Calculated properties

We ran r2SCAN meta-GGA on Lu substituting for Sr in tetragonal SrHfO3 (I4/mcm) (1 in 6) (remark: doubtful: the cell's symmetry or starting geometry may have kept it from a lower structure) and found that its substitution energy is 2.6 eV.
When Al_Pb in pyrite-type plumbic oxide (1/16 substitution) is calculated with HSE06 hybrid DFT (remark: doubtful: it includes the strain energy of another functional's geometry), the substitution energy is -3.3 eV.
When tetragonal VTl2Cl5F (#107) is calculated with DFT (PBEsol), the magnetic moment is 0.1 μB/atom.
We ran rev-vdW-DF2 on Si2Te3S (P1) (remark: doubtful: the cell and its end members may not have kept one structure) and found that its energy of mixing from SiS2 and SiTe2 in the Ibam structure is 25.24 meV/atom.
We ran DFT (PBEsol) on Mn_Ti in tetragonal In5Ti2 (#127) (1/8 substitution) and found that its substitution energy is 1.4 eV.
When orthorhombic Cd3Se2Te(010) (#43) (film 6.6 angstroms in thickness) is calculated with mTASK, the electron affinity is 2.8 eV.
When tetragonal PtMg2(101) (#140) (film 18.9 angstroms in thickness) is calculated with PET-OMAD-S (machine-learned potential), the surface energy is 1.1 J/m2.
When cubic CoMn3Si(001) (#198) (film 6.0 angstroms in thickness) is calculated with r2SCAN meta-GGA (remark: doubtful), the surface energy is 2.0 J/m2.
When tetragonal Y4SiAs2Se(100) (#119) (film 11.5 angstroms in thickness) is calculated with DFT-LDA (remark: doubtful: it includes the strain energy of another functional's geometry), the surface energy is 0.9 J/m2.
When monoclinic FeSbSe(100) (#14) (film 11.3 angstroms in thickness) is calculated with HISS, the ionization potential is 5.5 eV.
We ran r2SCAN meta-GGA on cubic AlNiGe(110) (#216) (film 9.9 angstroms in thickness) and found that its mean distance to the nearest neighbour is 2.391 Å, its distance between the film's outermost nuclei is 7.900 Å and its shortest distance between two atoms is 2.361 Å.
When tetragonal ordered YGa0.2Al0.8(110) (#123) (film 10.1 angstroms in thickness) is calculated with r2SCAN meta-GGA, the mean distance to the nearest neighbour is 3.088 Å, the distance between the film's outermost nuclei is 8.150 Å and the shortest distance between two atoms is 3.049 Å.
When Bi_Te in stannite-type CdCu2SiTe4 (1/16 substitution) is calculated with HSE06 hybrid DFT (remark: doubtful: it includes the strain energy of another functional's geometry), the substitution energy is 1.7 eV.
When the (110) surface of Co7Pt3 (C2/m) (14.0 Å film) is calculated with r2SCAN meta-GGA, the density of states within about 0.2 eV of the Fermi level is 0.784 states/eV per atom, the spin polarisation near the Fermi level is -70.62 % and the largest spin moment on one atom is 2.195 μB.
We ran r2SCAN meta-GGA on orthorhombic Pt3Ti3Ge2Si(100) (#44) (film 8.3 angstroms in thickness) and found that its calculated band gap is 0.2 eV.
When trirutile VTa2O6(100) (film 7.1 angstroms in thickness) is calculated with r²SCAN+rVV10 (remark: not the ground state; doubtful: the gap is so narrow that the bands may be crossed or inverted), the calculated band gap is 0.1 eV.
When Mo_Bi in tetragonal Bi2CaO6 (#136) (1/8 substitution) is calculated with r2SCAN meta-GGA, the lattice constant a is 5.006 Å, the lattice constant c is 10.07 Å, the mean distance from the doped site to its 6 nearest neighbours is 1.934 Å and the change in volume per atom is -0.685 %.
When Cl_S (next to 2 Hf and 1 Sn) in monoclinic SnHfS4 (#12) (1/24 substitution) is calculated with r²SCAN+rVV10, the substitution energy is -1.1 eV.
We ran HSE06 hybrid DFT on GaAl2BP4 (Amm2) and found that its calculated widest gap near the Fermi level is 1.637 eV and its calculated gap between filled and empty levels is 1.637 eV.
When v_N^0 (site 1 of 6) in trigonal V2Nb3HfN6 (#156) (48-atom supercell) is calculated with DFT-LDA, the density of states within about 0.4 eV of the Fermi level is 0.407 states/eV per atom.
When trigonal FeMg2BaH8(10-10) (#164) (film 3.9 angstroms in thickness) is calculated with HISS, the ionization potential is 5.7 eV.
We ran r2SCAN meta-GGA on Sc substituting for Hf in Be2Hf (P6/mmm) (1 in 12) and found that its density of states within about 0.4 eV of the Fermi level is 0.522 states/eV per atom.
We ran r2SCAN meta-GGA on Ba2ThAg2Se5 (C2/m) and found that its formation energy is -1.7 eV/atom.
In experiments on BaZrO3 (Pm-3m), the Debye temperature is 544 K (from elastic constants, ultrasonic pulse echo). When tetragonal barium zirconium oxide (#140) is calculated with DFT (PBEsol) (remark: doubtful: two programs disagree under PBEsol), the elastic Debye temperature is 480.2 K.
When tetragonal AlGaIn2Te4 (#121) is calculated with PET-OMat-S (machine-learned potential), the volume is 32 Å³/atom.
When monoclinic PbSn2GeSeTe3 (#6) is calculated with DFT (PBEsol), the volume is 30 Å³/atom.
When triclinic Zr5N2 (#2) is calculated with r²SCAN-L, the density of states within about 0.4 eV of the Fermi level is 0.694 states/eV per atom.
When V_C^0 in a sheet of Ti2CF2 (supercell size: 45 atoms, reference: pure elements) is calculated with PET-MAD-S 1.6 (machine-learned potential), the formation energy is 2.6 eV.
When Mo_Ti in monoclinic Ga2TiZr2 (#12) (1/7 substitution) is calculated with HSE06 hybrid DFT, the density of states within about 0.4 eV of the Fermi level is 0.660 states/eV per atom.
When undoped Sc2S3 (Fddd) is measured, the band gap is 2.78 eV. When Sn_Sc (site 2 of 2) in orthorhombic discandium trisulfide (#70) (1/16 substitution) is calculated with mTASK, the calculated widest gap near the Fermi level is 1.164 eV and the calculated gap between filled and empty levels is 0.000 eV.
When orthorhombic Sn2Al2Sr3(100) (#71) (film 11.1 angstroms in thickness) is calculated with DFT (PBEsol), the density of states within about 0.2 eV of the Fermi level is 0.815 states/eV per atom.
When orthorhombic Au2RhNb2(110) (#71) (film 9.3 angstroms in thickness) is calculated with r2SCAN meta-GGA, the density of states within about 0.2 eV of the Fermi level is 0.808 states/eV per atom.